With GGA-PBEsol, we obtain for VRh3 (Pm-3m) (+1.6% uniaxial strain along [001]) a density of 11.12 g/cm³, a mean distance to the nearest neighbour of 2.650 Å, a shortest distance from V to its first shell of neighbours of 2.650 Å, a longest distance from V to its first shell of neighbours of 2.678 Å and a mean transverse strain of -0.460 %.

With GFN1-xTB (tight binding), we obtain for ordered GaP₀.₈As₀.₂ (R3m) (+1.6% uniaxial strain along [1-100]) a volume of 23.0 Å³ per atom.

Calculations on GeSiW (I4mm) (-1.2% uniaxial strain along [110]) with GGA-PBE yield a lattice constant a of 3.269 Å, a lattice constant c of 8.103 Å, a density of 10.92 g/cm³, a mean distance to the nearest neighbour of 2.637 Å, a shortest distance from Ge to its first shell of neighbours of 2.655 Å and a longest distance from Ge to its first shell of neighbours of 2.714 Å.

With GGA-PBE, we obtain for AgAl₂Co (P4/mmm) a density of states within about 0.2 eV of the Fermi level of 0.341 states/eV per atom, a spin polarisation near the Fermi level of 7.92 % and a largest spin moment on one atom of 0.530 μB.

With PBEsol+D3, we obtain for B₂BaS₄ (Cc) (-1.2% biaxial strain in the (100) plane) a hole mass (harmonic mean over directions) of 1.205 m_e, an energy relative to the unstrained cell of 1.584 meV/atom and a mean in-plane stress, positive in tension of -1.092 GPa.

Calculations on CoGe₂ (Cmce) (at 8 GPa) with DFT-LDA yield a volume of 13.0 Å³ per atom.

With SevenNet-l3i5 (machine-learned potential), we obtain for La2CoO4 (I4/mmm) (+2% biaxial strain in the (001) plane) a volume of 14.2 Å³ per atom. As measured, unstrained La2CoO4 (Cmce) has a volume of 13.50 Å³/atom (diffraction).

Calculations on ordered Hf₀.₂₅Ti₀.₇₅O₂ (Cmmm) (-1% uniaxial strain along [100]) with GFN1-xTB (tight binding) (remark: doubtful) yield a mean electron effective mass of 1.38 electron masses.

Calculations on BiO₆Sn₂Ta (Pmm2) with mBJ (remark: doubtful) yield a hole mass (harmonic mean over directions) of 1.015 m_e.

With GGA-PBEsol, we obtain for Ca₃Pb (Pm3̄m) (-0.8% uniaxial strain along [001]) a mean Fermi velocity of 2.495 10⁵ m/s, an energy relative to the unstrained cell of 0.246 meV/atom and a uniaxial stress, positive in tension of -0.346 GPa.

With SevenNet-0 (machine-learned potential), we obtain for Cl₆CuKW (F4̄3m) a lowest optical phonon at the zone centre (negative if imaginary) of -85.65 cm⁻¹.

With GGA-PBEsol, we obtain for tetragonal OPd (remark: without LO-TO splitting) a highest zone-center phonon frequency of 592 cm⁻¹. Experimentally, it has a highest zone-centre phonon of 651 cm⁻¹ (single crystal, polarized Raman scattering).

With MACE-MPA-0 (machine-learned potential), we obtain for O₅SbTa (P2/m) (remark: doubtful; without LO-TO splitting) a highest zone-center phonon frequency of 889 cm⁻¹.

Calculations on N₂TaW (P3m1) (on the lattice of TaNbN2) with GGA-PBE yield a density of states within about 0.2 eV of the Fermi level of 0.621 states/eV per atom.

With GGA-PBE, we obtain for FMn₇NaO₇ (P3m1) (remark: not the ground state) a net magnetic moment of 2.19 μB per atom.

Calculations on FLi (+0.8% uniaxial strain along [001]) with r2SCAN+D4 (remark: doubtful) yield a hole mass (harmonic mean over directions) of 2.631 m_e.

With DFT-LDA, we obtain for monoclinic InSe (C2/m) (+0.75% uniaxial strain along [010]) a calculated band gap of 0.41 eV. Measurements on unstrained InSe (phase not stated) find a band gap of 1.2 eV (direct, bulk).

With r²SCAN, we obtain for Ca₂O₈P₂Sr (R3̄m) (+3.6% uniaxial strain along [0001]) a mean transverse strain of -0.852 %.

With r2SCAN+rVV10, we obtain for CuF2 (Pbca) (remark: not the ground state) a highest zone-centre vibration of the computed cell of 522.6 cm⁻¹ and a largest spin moment on one atom of 0.781 μB. In the lab, CuF2 (monoclinic distorted rutile, P21/c) shows an ordered moment of 0.75 μB (for Cu, neutron powder diffraction).

With DFT-LDA, we obtain for In2GaAlO6 (P-6m2) a hole mass (harmonic mean over directions) of 1.823 m_e.

Calculations on tetragonal ClLaO (P4/nmm) with GGA-PBE (remark: doubtful) yield a hole mass (harmonic mean over directions) of 1.081 m_e.

Calculations on BaO₆PbZr₂ (Amm2) with r2SCAN+rVV10 yield a calculated smallest direct gap of 3.858 eV.

Calculations on Ni4GeSi3 (R3) with r²SCAN yield a volume of 11.5 Å³ per atom.

Calculations on hcp Fe (P6₃/mmc) (-3% uniaxial strain along [11-20]) with GGA-PBEsol (remark: doubtful) yield a calculated band gap of 0.00 eV. Experimentally, unstrained Fe (Im-3m) has a band gap of 0 eV (a metal, no gap).